DFT results

| compound | space group | system | method | remark | result | experiment |
|---|---|---|---|---|---|---|
| LiNbO3 (lithium niobate) | C2/m | - | DFT-PBE | - | calculated band gap 3.6 eV | LiNbO3 (R3c): optical gap 3.81 eV (powder, direct allowed Tauc fit, UV-Visible Tauc plot) |
| spinel CdCr2S4 | Fd-3m | +1% biaxial strain in the (001) plane | PBEsol+U | - | largest spin moment on one atom 2.945 μB | unstrained CdCr2S4 (normal cubic spinel, Fd-3m): ordered moment 3 μB (single crystal, for Cr, 2 K, SQUID magnetometry) |
| Mo1 Ni1 | R-3m | - | DFT-PBEsol | - | lattice constant a 2.642 Å; lattice constant c 12.96 Å; density 9.838 g/cm³; mean distance to the nearest neighbour 2.642 Å | - |
| Hf1 Mg1 O7 Si2 | C2 | - | DFT-PBEsol | - | electron effective mass 0.61 m_e | - |
| Cl8 N1 W2 | P-1 | ε_biax = +2% in the (001) plane, all other strains zero | rev-vdW-DF2 | - | energy relative to the unstrained cell 0.817 meV/atom; mean in-plane stress, positive in tension 0.449 GPa | - |
| YSc2Ga3N6 | P3m1 | - | SevenNet-0 (machine-learned potential) | - | volume 11 Å³/atom | - |
| Se5 Te3 W4 | P3m1 | (0001) in-plane biaxial strain of -1.2% | PBE+D3(BJ) | - | strain normal to the (0001) plane 0.499 % | - |
| cubic cesium lead chloride | Pm-3m | - | DFT-r2SCAN | - | density 4.049 g/cm³; mean distance to the nearest neighbour 3.074 Å; lattice constant a 5.678 Å; mean distance from the Cl site to its 2 nearest neighbours 2.839 Å | density 4.168 g/cm³ (cubic perovskite, 323 K, X-ray density), a = 5.605 Å (diffraction) |
| Bi3 Sb1 Te6 | - | two-dimensional crystal, +2% uniaxial strain along the shortest lattice vector, other dimensions fixed | rev-vdW-DF2 | doubtful | electron affinity 4.7 eV | - |
| TiMoC2 | R-3m | - | DFT-r2SCAN | - | lattice constant a 3.055 Å; lattice constant c 15.15 Å; density 6.828 g/cm³; mean distance to the nearest neighbour 2.164 Å; shortest distance from C to its first shell of neighbours 2.159 Å; longest distance from C to its first shell of neighbours 2.179 Å | - |
| Hf1 Si8 Ti7 | Cm | - | PET-OMat-S (machine-learned potential) | - | lowest optical phonon at the zone centre (negative if imaginary) 118.2 cm⁻¹ | - |
| B4 Co1 Lu2 Ru5 | Cmmm | ε_biax = +2% in the (010) plane, all other strains zero | DFT-PBEsol | - | mean distance to the nearest neighbour 2.305 Å; shortest distance from Co to its first shell of neighbours 2.133 Å; longest distance from Co to its first shell of neighbours 2.133 Å | - |
| Cl6 Cs2 Sn1 Sr1 | P4/mmm | - | HSE06@PBE | - | calculated smallest direct gap 2.134 eV | - |
| orthorhombic zinc germanium nitride | - | - | DFT-PBEsol | - | calculated smallest direct gap 1.660 eV | band gap 3.3 eV (approximate value) |
| Ga8Te2Se3S3 | P3m1 | - | PET-OMat-S+D3(BJ) (machine-learned potential) | - | lowest optical phonon at the zone centre (negative if imaginary) 13.62 cm⁻¹ | - |
| Mg3 N4 Sr3 | P2/m | - | DFT-PBE | - | formation energy -0.5 eV/atom | - |